| Formula | Space group | Case | Functional | Remark | Formation energy [eV/atom] | experiment |
|---|---|---|---|---|---|---|
| rhombohedral Sc6MoO12 | #148 | - | WC | doubtful: it includes the strain energy of another functional's geometry | -3.4 | - |
| tetragonal Ni4GeSi | #123 | - | DFT (r2SCAN) | - | -0.3 | - |
| MgZnO2 | Cm | - | DFT (PBEsol) | - | -2.1 | - |
| triclinic Mg2Zn3Te2O3 | #1 | - | DFT (PBEsol) | - | -1.2 | - |
| orthorhombic PbSnZnSe3 | #44 | - | DFT (LDA) | doubtful: it includes the strain energy of another functional's geometry | -0.4 | - |
| hexagonal YPd2Sb | #194 | - | hybrid DFT (HSE06) | doubtful: it includes the strain energy of another functional's geometry | -1.1 | - |
| tetragonal Hf8Co | #139 | - | RPA@r2SCAN | - | 0.1 | - |
| orthorhombic Cd3STe2 | #44 | - | DFT (r2SCAN) | - | -0.6 | - |
| tetragonal Sr2ZrPd3Sb4 | #115 | - | AM05 | - | -0.8 | - |
| monoclinic MgAl2Se2S2 | #5 | - | DFT (LDA) | - | -1.2 | - |
| monoclinic Y2Cr2Si3 | #12 | - | revTPSS | doubtful: it includes the strain energy of another functional's geometry | -0.3 | - |
| rhombohedral SrSiF | #166 | - | RPA@r2SCAN | - | -2.2 | - |
| trigonal Mg4Ta2O9 | #158 | - | SCAN | doubtful: it includes the strain energy of another functional's geometry | -3.1 | - |
| tetragonal CdGa2 | #139 | - | RPA@r2SCAN | - | 0.1 | - |
| CaN6 | P21/m | - | vdW-DF3-opt2 | - | -0.3 | CaN6 (Fddd): formation enthalpy = 3.5 kcal/mol (298 K) |
| tetragonal Ti2WB2 | #127 | - | DFT (r2SCAN) | - | -0.7 | - |
| rhombohedral In6AlP2Sb5 | #160 | - | vdW-DF2 | doubtful: it includes the strain energy of another functional's geometry | -0.1 | - |
| rhombohedral Ru3Co2Si5 | #166 | - | MACE-MPA-0 (machine-learned potential) | - | -0.5 | - |
| monoclinic Pd7AuAl8 | #8 | - | DFT (PBEsol) | - | -0.7 | - |
| Ca2AuGaSe4 | I-42m | - | DFT (PBEsol) | - | -1.0 | - |
| hexagonal NaCaLuH6 | #174 | - | BEEF-vdW | - | -0.5 | - |
| CuLi2IrH6 | P-3m1 | - | hybrid DFT (HSE06) | - | -0.4 | - |
| tetragonal Na2ZnSiSe4 | #82 | - | MS2 | doubtful: it includes the strain energy of another functional's geometry | -0.8 | - |
| NbSn2S2Se4 | P3m1 | - | r2SCAN+rVV10 | doubtful: it includes the strain energy of another functional's geometry | -0.4 | - |
| MgVSe2 | C2/m | - | DFT (r2SCAN) | - | -1.2 | - |
| monoclinic ZrMo2Se4Te2 | #8 | - | optB88-vdW | doubtful: it includes the strain energy of another functional's geometry | -0.6 | - |
| orthorhombic CaZn | #62 | - | DFT (PBEsol) | - | -0.2 | - |
| tetragonal Fe2ZnAl | #139 | spins ferromagnetic | DFT (LDA) | doubtful: it includes the strain energy of another functional's geometry | -0.1 | - |
| GdNi4Ga2Al | R-3m | - | SevenNet-0 (machine-learned potential) | - | -0.5 | - |
| orthorhombic TiSi2C3 | #36 | - | PET-OMat-S (machine-learned potential) | - | -0.2 | - |
| D022 VPt3 | I4/mmm | - | AM05 | doubtful: it includes the strain energy of another functional's geometry | -0.5 | formation enthalpy = -110 kJ/mol (direct synthesis calorimetry at 1473 K) |
| tetragonal Ca2Ir4ZnGe3 | #115 | - | DFT (r2SCAN) | - | -0.7 | - |